Computed values

Sc3In2N5 (space group C2/m); HSE06 hybrid DFT; calculated maximum gap around the Fermi energy 2.786 eV; calculated energy of the lowest unoccupied state relative to the highest occupied state 2.786 eV
Hg6Si2O7 (space group C2/m), cadmium at the mercury position (site 2 of 2), Cd doping level: 8.33%; GGA-PBE; calculated maximum gap around the Fermi energy 1.245 eV; calculated energy of the lowest unoccupied state relative to the highest occupied state 1.245 eV
Ge3Si3N8 (space group P-6), neutral interstitial lithium, 28-atom simulation cell; GGA-PBEsol; calculated maximum gap around the Fermi energy 2.968 eV; calculated energy of the lowest unoccupied state relative to the highest occupied state 0.000 eV
Ge3N4 (space group I-43d); HSE06 hybrid DFT; calculated maximum gap around the Fermi energy 3.388 eV; calculated energy of the lowest unoccupied state relative to the highest occupied state 3.388 eV
Hf3ZrO8 (space group I-42m), neutral interstitial oxygen, 24-atom simulation cell; mBJ; calculated maximum gap around the Fermi energy 5.523 eV; calculated energy of the lowest unoccupied state relative to the highest occupied state 5.523 eV
cubic perovskite RbMgF3 (space group Pm-3m); PBE0; calculated maximum gap around the Fermi energy 10.36 eV; calculated energy of the lowest unoccupied state relative to the highest occupied state 10.36 eV
Si2N2O (space group Cmc2_1), neutral missing silicon atom, 30-atom simulation cell; HSE06@PBE; calculated maximum gap around the Fermi energy 4.152 eV; calculated energy of the lowest unoccupied state relative to the highest occupied state 1.144 eV; total spin moment per cell 4 Bohr magnetons; highest spin moment of any atom 0.356 Bohr magnetons
WMoS2Se2 (space group Cm), tellurium at the sulfur position (next to 1 Mo and 2 W), 1-in-12 replacement; GFN1-xTB (tight binding); calculated maximum gap around the Fermi energy 1.663 eV; calculated energy of the lowest unoccupied state relative to the highest occupied state 1.663 eV; vs observed: WMoS2Se2 (alloy, P63/mmc): optical gap 1.74 eV (nanostructure, UV-Vis absorbance)
GeSi5N8 (space group Pm), C substituting for N (site 3 of 8), 1 in 16; GGA-PBEsol; calculated maximum gap around the Fermi energy 2.894 eV; calculated energy of the lowest unoccupied state relative to the highest occupied state 0.566 eV
CuAgAl2Se4 (space group I-4); PBE+D3(BJ); calculated maximum gap around the Fermi energy 0.999 eV; calculated energy of the lowest unoccupied state relative to the highest occupied state 0.999 eV
4H-SiC, nitrogen at the carbon position (site 1 of 2), 1-in-16 replacement; PW91; calculated maximum gap around the Fermi energy 1.768 eV; calculated energy of the lowest unoccupied state relative to the highest occupied state 0.000 eV; vs observed: undoped SiC (4H, P63mc): band gap 3.26 eV (below 5 K)
ScInN2 (space group R-3m), lead at the indium position, biaxially strained by -2% in the (0001) plane ({111} in cubic notation), substituted fraction 1/7; HSE06 hybrid DFT (remark: doubtful: a missing or small moment may come from starting with too little spin, or none); calculated maximum gap around the Fermi energy 1.431 eV; calculated energy of the lowest unoccupied state relative to the highest occupied state 0.000 eV; total spin moment per cell 0.000 Bohr magnetons; highest spin moment of any atom 0.000 Bohr magnetons
Al5P4As (space group I-4), neutral interstitial aluminum, 40-atom simulation cell; GGA-PBEsol; calculated maximum gap around the Fermi energy 1.269 eV; calculated energy of the lowest unoccupied state relative to the highest occupied state 0.000 eV
HfTiO4 (space group Pmc2_1), neutral missing hafnium atom, 24-atom simulation cell; GGA-PBEsol; calculated maximum gap around the Fermi energy 1.992 eV; calculated energy of the lowest unoccupied state relative to the highest occupied state 0.331 eV; vs observed: HfTiO4 (orthorhombic, Pbcn): optical gap 3.42 eV (nanostructure, nanocrystalline sputtered film, allowed indirect transition, optical transmission)
rutile TiO2, neutral interstitial lithium, 24-atom simulation cell; PBE0 (remark: doubtful: the k-mesh, or the interpolation on it, may be too coarse); calculated maximum gap around the Fermi energy 3.461 eV; total spin moment per cell 0.250 Bohr magnetons; highest spin moment of any atom 0.037 Bohr magnetons; vs observed: undoped TiO2 (rutile, P42/mnm): band gap 3.0 eV
AlGaB4N6 (space group Pm), germanium at the boron position (site 1 of 4), 1-in-8 replacement; rSCAN; calculated maximum gap around the Fermi energy 1.077 eV; calculated energy of the lowest unoccupied state relative to the highest occupied state 0.044 eV